Computed values

We ran optB88-vdW on Pt10In2AsP [Pmmm] and found that its density of states within about 0.4 eV of the Fermi energy is 0.228 states/eV per atom. When the (110) facet of zinc-blende carborundum (H-terminated 4.6 Å slab) is calculated with PBE0@PBE, the computed band-gap energy is 4.4 eV. In the lab, bulk SiC (cubic, F-43m) shows a band gap of 2.39 eV (300 K). When Cd5ZnS3Se3 [P3m1] is calculated with r²SCAN, the computed maximum bandgap in the neighbourhood of the Fermi energy is 1.141 eV and the computed gap between the highest occupied and lowest unoccupied levels is 1.141 eV. We ran RPBE on the (112̄0) facet of ScVC₂ [R3̄m] (4.6 Å slab) and found that its density of states within about 0.2 eV of the Fermi energy is 0.576 states/eV per atom. We ran PBE on the (001) surface of Ni [Fm-3m] (7.0 Å film) and found that its total magnetic moment per atom is 0.7 μB per atom. We ran rigid-ion Morse (force field) on ZrGeO4 [F222] (remark: doubtful: it relaxed to a cell whose proportions differ from the given one's by over 8%) and found that its average volume per atom is 12 Å3/atom. Experimentally, ZrGeO4 (I41/a) has a volume of 10.41 Å³/atom (diffraction). When Ga₄Al₂N₅P [P3m1] is calculated with rev-vdW-DF2, the density of states within about 0.4 eV of the Fermi energy is 0.047 states/eV per atom. We ran r²SCAN on the (0001) surface of K3P [P63/mmc] (19.4 Å film) and found that its computed band-gap energy is 0.6 eV. We ran r2SCAN+D3(BJ) on a Si_Ti⁰ center in LuTiSi [P4/nmm] (24-atom supercell) and found that its density of states within about 0.4 eV of the Fermi energy is 0.742 states/eV per atom. When a Va_Cs⁰ center in vacancy-ordered double perovskite cesium hexachloroplatinate(IV) (36-atom supercell) is calculated with PBEsol, the maximum spin magnetic moment on a single atom is 0.088 μB. When the (112̄0) facet of Bi₄Te₂Se [R3̄m] (11.0 Å slab) is calculated with SevenNet-0 (machine-learned potential), the E_surf is 0.3 J/m². When MgPt₂Al [P2₁] is calculated with r²SCAN, the unit-cell parameter a is 4.929 angstrom, the lattice parameter b is 4.956 angstrom, the unit cell dimension c is 4.990 angstrom, the ρ_calc is 12.04 g/cc, the mean distance to the closest neighbouring atom is 2.583 angstrom and the lattice angle β of the conventional cell is 92.45 °. When Ta₂Pt₂S₅ClSe₂ [Cm] (small pair separation) is calculated with PBE+D3(BJ), the closest separation of the Cl atom pair is 3.379 angstrom. We ran r²SCAN on a P_As⁰ center (site 1 of 3) in Ga₆NP₂As₃ [Cm] (36-atom supercell) and found that its mean radial shift ⟨Δr⟩ of the defect's first neighbours (negative if inward) is -0.059 angstrom and its largest displacement magnitude among host-lattice atoms is 0.061 angstrom. We ran PBEsol on a neutral Pd vacancy in L12 TiPd3 [Pm-3m] (32-atom cell) and found that its mean radial shift ⟨Δr⟩ of the defect's first neighbours (negative if inward) is -0.045 angstrom and its largest displacement magnitude among host-lattice atoms is 0.050 angstrom. We ran PBEsol on the (110) facet of niobium(II) oxide [Pm3̄m] (4.0 Å slab) and found that its density of states within about 0.2 eV of the Fermi energy is 0.823 states/eV per atom. We ran r2SCAN+D3(BJ) on orthorhombic Sb2Se3 [Pnma] and found that its average volume per atom is 28 Å3/atom. As measured, it has a volume of 27.09 Å³/atom (diffraction). When a neutral Ga vacancy in a sheet of GaSe (36-atom cell) is calculated with r²SCAN, the vertical distance between the top and bottom atoms is 4.777 angstrom, the mean radial shift ⟨Δr⟩ of the defect's first neighbours (negative if inward) is -0.603 angstrom and the largest displacement magnitude among host-lattice atoms is 1.181 angstrom. When the (111) facet of L12 Pt₃Mn [Pm3̄m] (4.5 Å slab) is calculated with RPBE, the maximum spin magnetic moment on a single atom is 4.041 μB. When wurtzite zinc monoselenide [P6₃mc] is calculated with PBE, the E_f is -0.7 eV per atom. In the lab, ZnSe (stilleite, F-43m) shows a formation enthalpy of -163 kJ/mol, or -0.845 eV/atom. When a Sb_Si center (site 1 of 3) in SnSi₃O₈ [Pmmm] (1/9 substitution) is calculated with LDA (remark: doubtful: it includes the strain energy of another functional's geometry), the substitutional energy is 7.7 eV. When iron(III) tellurate [P4₂/mnm] is calculated with revPBE, the total magnetic moment per atom is 0.3 μB per atom. We ran PBE+D3(BJ) on a neutral Hg-on-Cd antisite in CdHgI4 [P-4m2] (24-atom cell, from the pure elements) and found that its formation enthalpy is 0.8 eV. We ran LDA on the (100) facet of Si₃CGe₂ [I4̄m2] (3.6 Å slab) and found that its EA is 4.4 eV. When a Ti_Hf center in o-hafnium(IV) oxide [Pca2₁] (1/8 substitution) is calculated with HSEsol, the computed maximum bandgap in the neighbourhood of the Fermi energy is 4.703 eV and the computed gap between the highest occupied and lowest unoccupied levels is 4.703 eV. Measurements on undoped HfO2 (phase not stated) find a band gap of 6.0 eV. When GaInN₂ [C2/m] is calculated with PBEsol, the average volume per atom is 11 Å3/atom. When the (100) surface of GeSiO4 [Pmn21] (4.2 Å film) is calculated with PBEsol, the mean distance to the closest neighbouring atom is 1.702 angstrom, the film thickness t from the outermost nuclear positions is 4.859 angstrom and the shortest interatomic contact is 1.537 angstrom. We ran HSEsol on Li₄BaN₂ [I4₁/amd] and found that its computed lowest direct bandgap is 1.882 eV. We ran PBE on ditantalum pentoxide [Pbam] and found that its Voigt–Reuss–Hill shear modulus is 23.74 GPa and its VRH Young's modulus is 51.02 GPa. Measurements on Ta2O5 (amorphous) find a Young's modulus of 140 GPa (500 nm thick deposited film, nanoindentation). Measurements on Ta2O5 (phase not stated) find a shear modulus of 58 GPa (effective C44 of textured sputtered film, surface acoustic waves). We ran PBE+D3 on orthorhombic magnesium silicon nitride (remark: doubtful: it includes the strain energy of another functional's geometry) and found that its E_f is -1.3 eV per atom. We ran PBE+D3(BJ) on a sheet of BiSbTe3 [R3m] (1 layer) and found that its energy of cleavage is 0.5 J/m². When MgZn3O4 [P3m1] is calculated with HSE06@PBE, the computed band-gap energy is 3.1 eV. Measurements on Mg0.25Zn0.75O (alloy, wurtzite, P63mc) find a band gap of 3.8 eV (film, 300 K, optical absorption).